Simulation summary

formula & observed & theory & remark & highest Γ-point phonon frequency [cm⁻¹] \\
\hline
WC-type MoP & highest zone-centre phonon = 409 cm⁻¹ (single crystal, Raman at room temperature) & DFT-PBEsol & without LO-TO splitting & 412 \\